| compound | space group | system | functional | remark | result | experiment |
|---|---|---|---|---|---|---|
| chalcopyrite AgGaSe2 | - | - | MS1 | - | volume 25 Å³/atom | volume 24.26 Å³/atom (diffraction) |
| intermetallic Ag2Al5 | #12 | - | DFT-LDA | - | density of states within about 0.2 eV of the Fermi level 0.324 states/eV per atom | - |
| magnesium mercury oxide (Mg2HgO3) | #139 | - | r2SCAN meta-GGA | - | formation energy -1.9 eV/atom | - |
| strontium cadmium tin oxide (SrCdSn2O6) | #146 | - | GGA-PBEsol | - | static dielectric constant 12 | - |
| intermetallic HfTi4Mn | #12 | - | GGA-PBEsol | - | lowest optical phonon at the zone centre (negative if imaginary) 110.8 cm⁻¹ | - |
| lanthanum tantalum carbide (LaTaC2) | #166 | - | r2SCAN+SOC | - | density of states within about 0.2 eV of the Fermi level 0.239 states/eV per atom; mean Fermi velocity 4.358 10⁵ m/s | - |
| Cd4Zn3S5Te2 | #160 | +0.5% biaxial strain parallel to (0001) | r2SCAN meta-GGA | - | lattice constant a 4.140 Å; lattice constant c 72.06 Å; density 4.943 g/cm³; mean distance to the nearest neighbour 2.485 Å; shortest distance from Cd to its first shell of neighbours 2.509 Å; longest distance from Cd to its first shell of neighbours 2.805 Å | - |
| CsKZrF6 | P312 | - | GGA-PBEsol | - | bulk modulus 16 GPa | - |
| tin hafnium oxide (SnHfO3) | #160 | - | r2SCAN meta-GGA | without LO-TO splitting | highest zone-center phonon 602 cm-1 | - |
| InGa5N6 | P3m1 | - | PET-OMat-S+D3(BJ) (machine-learned potential) | - | formation energy -0.5 eV/atom | - |
| GeO2 | Pnma | - | GGA-PBEsol | - | formation energy -1.7 eV/atom | GeO2 (phase not stated): formation enthalpy -536.8 kJ/mol, or -1.855 eV/atom (298 K) |
| intermetallic CdAgPt2In2 | #115 | - | r2SCAN meta-GGA | - | density of states within about 0.2 eV of the Fermi level 0.423 states/eV per atom | - |
| PoAlGaTe4 | I-4 | - | r2SCAN meta-GGA | doubtful | electron effective mass 0.46 m_e | - |
| half-Heusler LiCaP | - | - | DFT-LDA | without LO-TO splitting | highest zone-center phonon 302 cm-1 | - |
| intermetallic MoRu3Al2 | #123 | with the lattice vectors of MoRu3Si2 | HSE12s | - | lowest optical phonon at the zone centre (negative if imaginary) 137.0 cm⁻¹ | - |
| TaReSi | P-62m | - | GGA-PBEsol | - | formation energy -0.5 eV/atom | - |
| InAl2P2Sb | #156 | - | r2SCAN meta-GGA | - | volume 25 Å³/atom | - |
| indium gallium nitride (InGa4N5) | #119 | - | HSE06 hybrid DFT | - | volume 12 Å³/atom | - |
| Li3Nb3FeOs2Sn3 | #44 | - | mBEEF | doubtful | hole mass (harmonic mean over directions) 0.620 m_e | - |
| barium yttrium oxide (BaY2O4) | #227 | - | PET-OMat-S (machine-learned potential) | - | elastic constant C11 91.21 GPa; elastic constant C12 109.5 GPa; elastic constant C44 -76.47 GPa | - |
| YLuTa2O8 | C2 | - | SCAN | doubtful | electron effective mass 1.40 m_e | - |
| Al4NAs2P | #156 | - | HSE06 hybrid DFT | - | elastic constant C13 53.90 GPa; elastic constant C33 198.0 GPa; elastic constant C44 39.82 GPa; Poisson's ratio (Hill average) 0.339; Vickers hardness (empirical estimate) 5.043 GPa; longitudinal speed of sound in a polycrystal 6.418 km/s | - |
| cesium actinium selenide (CsAcSe2) | #194 | -0.8% biaxial strain parallel to (11-20) | r2SCAN meta-GGA | - | lowest optical phonon at the zone centre (negative if imaginary) 26.32 cm⁻¹; mean electronic relative permittivity 4.491; long-wavelength refractive index (mean over directions) 2.119 | - |
| intermetallic Ru3CuAl4 | #47 | - | GGA-PBEsol | without LO-TO splitting | highest zone-center phonon 406 cm-1 | - |